Simulation summary

Calculations on the (010) surface of TiGeO4 in Cmmm (9.8 Å film) with PBE yield an EA of 6.72 eV.
With optB88-vdW, we obtain for a (110) slab of CsSc3Au2Te6 (cesium scandium gold telluride) in C2/m, No. 12 (8.0 Å thick film) an IP of 4.97 eV.
Calculations on Sn2TeS in P4/mmm, No. 123 with r²SCAN (remark: doubtful) yield a ΔH_mix relative to SnTe (Fm-3m) and SnS (Fm-3m) of 87.69 meV/atom.
Calculations on a sheet of SbVS4 in P2/m (2 layers) with LDA (remark: doubtful) yield a density of states N(E) averaged over approximately E_F ± 0.2 eV of 0.306 states/eV per atom.
Calculations on HfPtTe4 (hafnium platinum telluride) in C2/m, No. 12 with PBE+D3(BJ) yield a mass per unit volume of 8.943 g/cm^3, an average nearest-neighbor distance of 2.765 Å, a unit-cell parameter a of 14.08 Å, a length of lattice vector b of 3.945 Å, a lattice constant c of 6.584 Å and a lattice angle β of the conventional cell of 116.1 degrees.
With PBE, we obtain for Pt6Si2Ge in P-6, No. 174 a cell volume per atom of 15.2 Å³ per atom.
With PBE, we obtain for intermetallic IrCu2Al3 in Cmmm, No. 65 (remark: doubtful: it includes the strain energy of another functional's geometry) a heat of formation of -0.44 eV per atom.
Calculations on the (110) surface of Li2PdIn in F-43m (6.7 Å film) with PW91 yield a workfunction of 3.76 eV.
With LDA, we obtain for a sheet of SnBiSbTe4 in R3m (2 layers) a computed bandgap energy of 0.41 eV.
With PBE, we obtain for Mo3TiCN(010) in Imm2, No. 44 (4.2 Å thick film) a workfunction of 3.67 eV.
Calculations on In4AsP3 in P-43m, No. 215 with r²SCAN yield a bulk elastic modulus of 66 GPa.
With optB88-vdW, we obtain for a sheet of HfSn2S4Se2 in Cm (1 layer) a computed minimum vertical band gap of 1.261 eV.
Calculations on Ti2CN in R-3m, No. 166 with PBEsol yield a density of states N(E) averaged over approximately E_F ± 0.2 eV of 0.323 states/eV per atom and an average band velocity magnitude at E_F of 6.125 10⁵ m/s.
Calculations on InScZnO4 (indium scandium zinc oxide) in R3m, No. 160 with SevenNet-0 (machine-learned potential) yield a cell volume per atom of 13.1 Å³ per atom.
With r²SCAN, we obtain for B27 TiSi(100) (9.8 Å thick film) a workfunction of 2.95 eV.
With MACE-MPA-0+D3(BJ) (machine-learned potential), we obtain for InGaAlAs3 (indium gallium aluminum arsenide) in P3m1, No. 156 a Voigt–Reuss–Hill shear modulus of 27.45 GPa, an aggregate Young's modulus Y (VRH) of 72.52 GPa, a c11 of 114.9 GPa, a c12 of 49.15 GPa, a c13 of 38.46 GPa and a c33 of 125.8 GPa.
With PBE+D3(BJ), we obtain for Bi2Sb2SeTe5 in Cm a cell volume per atom of 31.7 Å³ per atom.
With LDA, we obtain for NiSe in P4/nmm (remark: doubtful: it includes the strain energy of another functional's geometry) a heat of formation of -0.19 eV per atom. Experiment gives NiSe (phase not stated) a formation enthalpy of -0.306 eV/atom (298 K).
Calculations on a neutral Ga vacancy (site 2 of 4) in Ga4Te3Se in P3m1 (32-atom cell, from the pure elements) with MACE-MPA-0+D3(BJ) (machine-learned potential) (remark: doubtful) yield a formation energy E_f of 1.77 eV.
Calculations on BeHgZnTe3 (beryllium mercury zinc telluride) in Cm, No. 8 with HSE06@PBE yield a computed minimum vertical band gap of 1.686 eV.
With r2SCAN+D3(BJ), we obtain for an ultrathin sheet of In6Se5S in Cm, No. 8 (2L) (remark: doubtful) an IP of 5.93 eV.
Calculations on GaCsS2-mC16(100) (10.7 Å thick film) with PET-OMat-S (machine-learned potential) yield a specific surface energy of 0.17 J/m^2.
With rev-vdW-DF2, we obtain for WMoNbTaSe8 in Pmm2, No. 25 a cell volume per atom of 21.3 Å³ per atom.
With SevenNet-l3i5 (machine-learned potential), we obtain for Ni3CoGe2Si2 in Pm, No. 6 a heat of formation of -0.40 eV per atom.
Calculations on W3MoO12 (tungsten molybdenum oxide) in P4mm, No. 99 with PBEsol yield a unit-cell parameter a of 5.300 Å and a lattice constant c of 7.923 Å.
Calculations on gray antimony (Sb) with PBEsol yield a cell volume per atom of 29.6 Å³ per atom. As measured, Sb (R-3m) has a volume of 30.21 Å³/atom (299 K, diffraction).
Calculations on a neutral Ga vacancy in ZnGaPS in R3m (28-atom cell) with PBEsol (remark: doubtful) yield a total spin magnetic moment of the cell of 0.260 μ_B and a max. atomic spin moment m_s of 0.030 μ_B.
With PET-OMat-S (machine-learned potential), we obtain for the (110) surface of Cr in Im-3m (10.1 Å film) a specific surface energy of 3.21 J/m^2. In experiments on Cr (Im-3m), the mean surface energy is 2.3 J/m² (solid at melting point).
Calculations on CdZnCl4 (cadmium zinc chloride) in C2/m, No. 12 with HSE06@PBE yield a computed minimum vertical band gap of 5.209 eV.
With GFN1-xTB (tight binding), we obtain for TiMoSe4 (titanium molybdenum selenide) in P-6m2, No. 187 (remark: doubtful: it relaxed to a cell whose proportions differ from the given one's by over 8%) a cell volume per atom of 19.8 Å³ per atom.
Calculations on a neutral Sb vacancy (site 1 of 2) in AgAlSb4O12 in P2/m (36-atom cell) with PBE yield a mean radial displacement of the defect's first coordination shell (positive outward) of 0.102 Å and a max. displacement of host atoms of 0.374 Å.
With PBEsol, we obtain for C49-TiSi2(001) (3.6 Å thick film) a density of states N(E) averaged over approximately E_F ± 0.2 eV of 0.714 states/eV per atom.